## InAlAsSb (space group P3m1)
GGA-PBE results
formation energy: -0.17 eV/atom

## scheelite-type MoSrO₄ (space group #88), under uniaxial strain of +3% in the [001] direction
HSE06@PBE results
theoretical bandgap energy: 5.55 eV

## ordered Zr₀.₅Ti₀.₅O₂ (space group #65)
GGA-PBE results
theoretical minimum direct band gap: 2.293 eV
experiment: Zr0.5Ti0.5O2 (alloy, Pbcn): band gap 3.65 eV (diffuse reflectance at room temperature)

## L10 PtFe (space group #123)
GGA-PBEsol results
lowest optical-branch frequency at the BZ center (negative for an imaginary mode): 166.8 cm^-1

## Ge3N4 (space group P31c), +0.5% biaxial strain in the (0001) plane
DFT-LDA results
total energy per atom referenced to zero strain: 0.633 meV/atom
mean in-plane stress σ∥ (positive = tensile): 1.837 GPa

## FeB-type ZrSi, at the lattice parameters of ZrGe
GGA-PBEsol results
density of states within about 0.2 eV of the Fermi energy: 0.260 states/eV per atom

## WNbS₄ (space group #8), biaxial ε∥ = -1.2%, (100) plane
PBE+D3(BJ) results
a-axis length: 11.95 angstrom
cell length b: 3.191 angstrom
c-axis length: 5.544 angstrom
crystal density: 6.441 g/cm3
mean nearest-neighbour distance: 2.411 angstrom
minimum first-shell coordination distance d_min of S: 2.401 angstrom

## CdCaF₄ (space group #123), biaxial ε∥ = +1.6%, (100) plane
revPBE results
CBM effective mass: 0.54 mₑ

## WTi (space group #65)
PBE+SOC results
theoretical bandgap energy: 0.00 eV

## antifluorite Na₂O, biaxial ε∥ = +0.8%, (110) plane
GGA-PBEsol results
V/N: 14.2 Å^3/atom
experiment: unstrained Na2O (Fm-3m): volume 14.25 Å³/atom (diffraction)

## Ga₆CoHo₂Si₄ (space group #166)
GGA-PBE results
a-axis length: 4.109 angstrom
c-axis length: 50.75 angstrom

## Ni₉PtFeMn (space group #99)
revPBE results
magnetic moment: 1.01 Bohr magnetons per atom

## TiTaGe2Si2 (space group F222)
GGA-PBEsol results
theoretical bandgap energy: 0.00 eV

## ordered In₀.₇₅Ga₀.₂₅Se, atomically thin sheet, uniaxial strain εyy = +4.8%, y in-plane and ⊥ shortest lattice vector
MS2 results
E_vac − E_VBM: 6.05 eV

## ordered NbS₀.₇₅Se₁.₂₅ (space group #156), biaxial ε∥ = -3%, (0001) plane
GGA-PBE results
remark: doubtful: the average over energy may be far from the value at the Fermi level itself, and can even change the other way
density of states within about 0.4 eV of the Fermi energy: 0.680 states/eV per atom

## CdMg₂O₃ (space group #71)
GGA-PBEsol results
V/N: 10.7 Å^3/atom

## Ta₃W₂ (space group #69), under uniaxial strain of -2% in the [100] direction
EAM (force field) results
total energy per atom referenced to zero strain: 4.463 meV/atom
uniaxial stress (tension positive): -4.172 GPa

## Sn₄In₃Au (space group #12)
GGA-PBEsol results
remark: doubtful: it relaxed to a cell whose proportions differ from the given one's by over 8%
theoretical bandgap energy: 0.00 eV

## Mo6CoIr (space group Pm-3), +1.5% biaxial strain in the (111) plane
PW91 results
density of states within about 0.2 eV of the Fermi energy: 1.266 states/eV per atom
DOS spin polarization near EF: -10.85 %
largest local magnetic moment (spin contribution): 1.176 μB

## Hg4SSe2Te (space group P3m1)
HSE06 hybrid DFT results
theoretical bandgap energy: 0.00 eV

## Lu2ZrN2S2 (space group P-6m2)
PET-OMAD-S (machine-learned potential) results
formation energy: -1.47 eV/atom

## AuPt (space group #187), under uniaxial strain of -1% in the [0001] direction
MS2 results
V/N: 15.8 Å^3/atom

## AlAuGe₂O₆ (space group #25), under an applied pressure of 5 GPa
PET-MAD-S 1.6 (machine-learned potential) results
V/N: 10.6 Å^3/atom

## cubic BSb
GGA-PBEsol results
theoretical minimum direct band gap: 2.969 eV

## ordered MgSn₀.₅Ge₀.₅N₂ (space group #7)
PET-MAD-S 1.6 (machine-learned potential) results
V/N: 12.9 Å^3/atom

## InCd₂ScO₅ (space group #194)
GGA-PBEsol results
lowest optical-branch frequency at the BZ center (negative for an imaginary mode): 21.33 cm^-1

## AlPbAuAs₂ (space group #47)
PET-OMat-S (machine-learned potential) results
lowest optical-branch frequency at the BZ center (negative for an imaginary mode): -68.95 cm^-1

## AuSr₂C (space group #63)
GGA-PBEsol results
formation energy: 0.23 eV/atom

## rocksalt CrN (space group #225), under uniaxial strain of -3% in the [111] direction
GGA-PBE results
remark: not the ground state
V/N: 8.8 Å^3/atom
experiment: unstrained CrN (Fm-3m): volume 8.92 Å³/atom (diffraction)

## Sn₂MnBa₂O₇ (space group #113)
PBE+U results
magnetic moment: 0.00 Bohr magnetons per atom

## anatase (TiO₂), biaxially strained by -3% in the (110) plane, cell otherwise fixed
PET-OMat-S (machine-learned potential) results
lowest optical-branch frequency at the BZ center (negative for an imaginary mode): 142.1 cm^-1

## GeSi₅C₅Sn (space group #8)
GGA-PBEsol results
a-axis length: 12.29 angstrom
cell length b: 3.231 angstrom
c-axis length: 7.912 angstrom
crystal density: 4.287 g/cm3
mean nearest-neighbour distance: 1.962 angstrom
conventional-cell β: 105.1 degrees